Computed values

r²SCAN+rVV10 run on TlAlS [P31m] finished: enthalpy of formation = -0.4 eV/atom
r²SCAN run on Sr3WO6 [P2_1/c] finished: enthalpy of formation = -3.0 eV/atom
r²SCAN run on U2Ru5In [Pbam] finished: enthalpy of formation = -0.3 eV/atom
HSE06+D3 run on Hg2CdSeS2 [Cmc2_1] finished: enthalpy of formation = -0.4 eV/atom
r²SCAN run on Ba3Sc2MoO9 [P-3m1] finished: enthalpy of formation = -3.2 eV/atom
r²SCAN+rVV10 run on Rb4CdCl6 [R-3c] finished: enthalpy of formation = -2.1 eV/atom; vs expt.: formation enthalpy -2.054 eV per atom (by solution calorimetry)
r²SCAN+rVV10 run on Ag [Fm-3m], NSP calculation finished: enthalpy of formation = 0.0 eV/atom
HSE06 run on AgCu2PSe4 [P-42m] finished: enthalpy of formation = -0.2 eV/atom